Computed values

We ran GGA-PBEsol on trigonal InGaAlAs<sub>3</sub> (P3m1, trigonal) and found that its volume is 24.6 Å³ per atom.
When rhombohedral GeBi<sub>2</sub>Te<sub>4</sub> (R3m, rhombohedral) is calculated with LDA, the theoretical smallest direct gap is 0.368 eV. As measured, GeBi2Te4 (R-3m) has a band gap of 0.2 eV.